DFT results

crystal	symmetry	case	experimental value	theory	remark	result
wurtzite InP	P6₃mc, No. 186	+4.5% shear strain between [11-20] and [0001]	InP (P63mc): band gap 1.42 eV (nanostructure, 300 K, photoluminescence)	HSE06	-	calculated smallest direct gap 1.339 eV; energy relative to the unstrained cell 4.782 meV/atom; shear stress 1.323 GPa
Ag₈Te₃Se	P1, No. 1	-	-	r2SCAN	-	formation energy -0.10 eV per atom
Ga₂In₂As₃Sb	Cmm2, No. 35	-	-	PET-OMat-S (machine-learned potential)	-	transverse speed of sound in a polycrystal 2.284 km/s; elastic Debye temperature 248.3 K
erbium palladium antimonide ErPdSb	F4̄3m, No. 216	-	-	r²SCAN+SOC	-	density of states within about 0.2 eV of the Fermi level 1.611 states/eV per atom; largest spin moment on one atom 2.763 μB; largest orbital moment on one atom, in size 1.063 μB
cesium potassium silver fluoride CsKAgF₅	Pmmm, No. 47	-	-	r2SCAN	doubtful: the cell and its end members may not have kept one structure	energy of mixing from Cs2AgF5 and K2AgF5 in the P4/mmm structure 1.145 meV/atom
Ti2IrAg	P4/mmm	-	-	HISS+SOC	-	calculated band gap 0.00 eV
titanium selenide TiSe	P6₃/mmc, No. 194	-1% uniaxial strain along [0001]	-	PBEsol	-	mean transverse strain 0.370 %
Ga₆InP₄Sb₃	Cm, No. 8	-	-	PBEsol	-	formation energy -0.20 eV per atom
Ag₃SO₄F	P4̄3m, No. 215	-	-	r²SCAN+D4	-	calculated band gap 1.22 eV
Sr2MgBi2	Cmc21	-	-	PET-MAD-S 1.6 (machine-learned potential)	-	lowest optical phonon at the zone centre (negative if imaginary) 46.64 cm⁻¹; mean lattice thermal conductivity at 300 K 1.234 W/(m K); mean lattice thermal conductivity at 300 K with a single isotope of each element 1.241 W/(m K)
Ta-Nb-In compound Ta₂NbIn	P4/mmm, No. 123	on the lattice of Zr2NbIn	-	HSE06	-	calculated band gap 0.00 eV
Mo-Ga compound MoGa	Cmcm, No. 63	-	-	WC	-	density of states within about 0.2 eV of the Fermi level 0.842 states/eV per atom; mean Fermi velocity 3.487 10⁵ m/s
lanthanum yttrium vanadium oxide LaYV₂O₈	I4̄m2, No. 119	-	-	r2SCAN	-	mean electron effective mass 1.22 electron masses
W-Pd-Ni compound WPdNi₄	F4̄3m, No. 216	-	-	PET-OMat-S (machine-learned potential)	-	bulk modulus 227 GPa
Ga₃BP₄	P4̄m2, No. 115	-	-	PBEsol	-	mean electron effective mass 0.32 electron masses
sodium lutetium sulfide NaLuS₂	R3̄m, No. 166	-	-	r2SCAN	-	highest zone-centre vibration of the computed cell 290.1 cm⁻¹
Ca4AsS2Cl	I4/mmm	-	-	LDA	-	elastic constant C44 30.19 GPa; Poisson's ratio (Hill average) 0.217; longitudinal speed of sound in a polycrystal 5.962 km/s; transverse speed of sound in a polycrystal 3.584 km/s; elastic Debye temperature 415.2 K
K2NiF4-type Ca2SiO4	I4/mmm	+3% biaxial strain in the (100) plane	unstrained Ca2SiO4 (P21/c): volume 12.32 Å³/atom (diffraction)	HSE06	-	volume 11.0 Å³ per atom
Au2Ni3AgIn2	C222	-	-	SevenNet-l3i5 (machine-learned potential)	-	formation energy -0.04 eV per atom
MgBeSe2	Cm	-	-	HSE06	-	volume 21.3 Å³ per atom
c-HfO₂	-	-	HfO2 (monoclinic, P21/c): highest zone-centre phonon 774 cm⁻¹ (highest Raman-active mode, Raman spectroscopy)	HSE06	without LO-TO splitting	highest zone-center phonon frequency 594 cm⁻¹
CdAl4As4S	R3m	-	-	r2SCAN	-	formation energy -0.68 eV per atom
HfSSe	P3m1	-	-	evGW@r²SCAN	-	calculated smallest direct gap 3.039 eV
TiPd2Sb	P4/mmm	-	-	PBEsol	-	elastic Debye temperature 311.5 K
NaLa2RbTe4	P2/m	-	-	MACE-MPA-0 (machine-learned potential)	-	volume 39.4 Å³ per atom
Mg-Hf-Ti compound MgHf₂Ti	P4/mmm, No. 123	-	-	LDA	-	formation energy 0.04 eV per atom
ScAgS2	R-3m	-	-	HSE06	-	calculated smallest direct gap 2.879 eV
CdNiC2O6	R-3	-2% biaxial strain in the (0001) plane	-	SevenNet-0 (machine-learned potential)	-	energy relative to the unstrained cell 5.103 meV/atom; mean in-plane stress, positive in tension -3.847 GPa
Ni3Ag	Pm-3m	-	-	rVV10	-	elastic constant C12 132.1 GPa; elastic constant C44 92.39 GPa; largest spin moment on one atom 0.532 μB; Poisson's ratio (Hill average) 0.319; longitudinal speed of sound in a polycrystal 5.154 km/s; transverse speed of sound in a polycrystal 2.660 km/s
A-type Y₂O₃	-	+3.6% shear strain between [0001] and [11-20]	unstrained Y2O3 (cubic, Ia-3): band gap 5.6 eV	LDA	-	calculated band gap 4.05 eV
hafnium vanadium aluminum carbide Hf₃VAl₂C₂	P3m1, No. 156	-	-	PBEsol	-	elastic constant C44 117.6 GPa; Poisson's ratio (Hill average) 0.205; longitudinal speed of sound in a polycrystal 5.594 km/s; transverse speed of sound in a polycrystal 3.409 km/s; elastic Debye temperature 453.5 K
Ta4CoSi	I422	-	-	vdW-DF-C09	-	density of states within about 0.4 eV of the Fermi level 0.839 states/eV per atom